Hf2ZrTiO8 in Pm, -0.8% biaxial strain in the (001) plane | PBEsol | distance from O to its farthest first-shell neighbor: 2.431 angstrom | lattice strain perpendicular to the (001) planes: 0.689 %
tetragonal SnGe2Te3 in I4/mmm | LDA | cell volume per atom: 27.3 Å^3/atom
hexagonal diamond (carbon), ε_biax = -1.5% in the (10-10) plane | PET-OMat-S (machine-learned potential) | cell volume per atom: 5.6 Å^3/atom; vs measured: unstrained C (P63/mmc): volume = 5.56 Å³/atom (diffraction)
B8N7As in Fmm2 | vdW-DF-cx | directionally averaged hole effective mass (harmonic mean): 0.849 m_0